Calculated properties

We ran SevenNet-l3i5 (machine-learned potential) on Al₅Ga₇C₃ (P1, #1) and found that its ΔEf is 0.2 eV per atom. We ran DFT-PBEsol on InGa₃N₃As (Cm, #8) (remark: doubtful: the cell and its end members may not have kept one structure) and found that its In₄N₃As–Ga₄N₃As mixing energy (Cm endmembers as reference) is 55.84 meV per atom. When Va_Ca[0] in antiperovskite Ca₃SnO (Pm-3m, #221) (relative to the pure elements, supercell of 35 atoms) is calculated with DFT-PBEsol, the formation energy E_f is 2.3 eV. We ran revPBE on Ta substituting for Mo in WMoCuAl5 (P4/mmm) (1 in 4) and found that its DOS near EF (about ±0.4 eV) is 0.196 states/eV per atom. When the (100) surface of marcasite-type RuP2 (Pnnm) (5.1 Å film) is calculated with CHGNet 0.3.0 (machine-learned potential), the γ_surf is 1.2 J m⁻². We ran DFT-PBE on N_O (site 2 of 3) in tantala (Cmmm, #65) (doped with 20% nitrogen) (remark: doubtful: the moment doesn't fit the electron count, so bands are partly filled on this k-mesh) and found that its total magnetic moment per cell is 0.837 Bohr magnetons and its maximum site-projected spin moment is 0.393 Bohr magnetons. We ran DFT-PBEsol on ordered Sn₀.₂₅Ge₀.₇₅ (001) (C2/m, #12) (7.2 Å film with H-terminated surfaces) and found that its E_surf with the bulk solid and H₂ molecules as reference states is 0.620 J m⁻². We ran DFT (LDA) on YCl (R-3m) (remark: doubtful: it includes the strain energy of another functional's geometry) and found that its ΔEf is -1.6 eV per atom. When ordered Hf₀.₅Zr₀.₅N (110) (P4/mmm, #123) (t_film = 9.1 Å) is calculated with PET-MAD-S 1.6 (machine-learned potential), the γ_surf is 1.4 J m⁻². We ran MACE-MPA-0 (machine-learned potential) on the (010) surface of InGaAlSb3 (Cm) (6.6 Å film) and found that its γ_surf is 0.4 J m⁻². We ran DFT-PBE on Hᵢ[0] in ordered RuGe₀.₂₅Si₀.₇₅ (R3, #146) (relative to the pure elements, supercell of 32 atoms) (remark: doubtful: it includes the strain energy of another functional's geometry) and found that its formation energy E_f is 0.8 eV. We ran DFT-PBEsol on Al_As[0] in cubic aluminum arsenide (32-atom supercell) (remark: doubtful: the moment doesn't fit the electron count, so bands are partly filled on this k-mesh) and found that its computed widest band gap in the vicinity of the Fermi level is 0.430 eV and its computed HOMO-LUMO energy gap ΔEHL is 0.000 eV. Measurements on undoped AlAs (F-43m) find a band gap of 2.16 eV. We ran PET-OMat-S (machine-learned potential) on HfWO5 (Pmma) and found that its V/N is 13 A^3/atom. When B2 TiFe (110) (t_film = 12.4 Å) is calculated with WC (remark: doubtful: it includes the strain energy of another functional's geometry), the γ_surf is 2.8 J m⁻². When ordered Zr₀.₅Ti₀.₅SiO₄ (P1, #1) is calculated with MACE-MPA-0 (machine-learned potential), the V/N is 21 A^3/atom. We ran TPSS on Te_Sb in ordered AlAs₀.₇₅Sb₀.₂₅ (Pmm2, #25) (1/4 substitution) (remark: doubtful) and found that its total magnetic moment per cell is 0.130 Bohr magnetons and its maximum site-projected spin moment is 0.001 Bohr magnetons. We ran DFT-PBE on As_Se in a sheet of tungsten sulfoselenide (doped with 14.3% arsenic) (remark: doubtful) and found that its WF is 5.3 eV. When a neutral Zr-on-Pb antisite in Pb2ZrTiO6 (Pmm2) (30-atom cell) is calculated with DFT-PBE (remark: doubtful: the moment doesn't fit the electron count, so bands are partly filled on this k-mesh), the total magnetic moment per cell is 0.572 Bohr magnetons and the maximum site-projected spin moment is 0.296 Bohr magnetons. When C49-titanium disilicide (001) (t_film = 8.9 Å) is calculated with DFT-PBE, the ⟨dNN⟩ is 2.479 Å, the separation of the film's two opposite outermost atomic planes is 7.402 Å and the shortest nearest-neighbor distance is 2.371 Å. We ran WC on hafnium monosilicide (10-10) (P6₃/mmc, #194) (t_film = 6.5 Å) and found that its DOS near EF (about ±0.2 eV) is 0.320 states/eV per atom. When Fe_Ni in tetragonal strontium nickel molybdate (1/4 substitution) is calculated with DFT (r2SCAN) (remark: doubtful: the run may have ended in a false, metastable or unconverged electronic or spin state), the total magnetic moment per cell is 6 Bohr magnetons and the maximum site-projected spin moment is 1.663 Bohr magnetons. When PdPtS₂ (100) (P2/m, #10) (t_film = 9.2 Å) is calculated with DFT-PBEsol, the IP is 5.4 eV. We ran DFT (r2SCAN) on Ti₅CN₄ (R-3m, #166) and found that its DOS near EF (about ±0.4 eV) is 0.380 states/eV per atom. When B_N in WMoN (I4₁md, #109) (doped with 10% boron) is calculated with DFT-PBEsol, the a-axis lattice constant is 4.247 Å, the lattice parameter c is 7.938 Å, the average distance from the impurity site to the 6 nearest atoms is 2.128 Å and the change in average atomic volume is 0.638 %.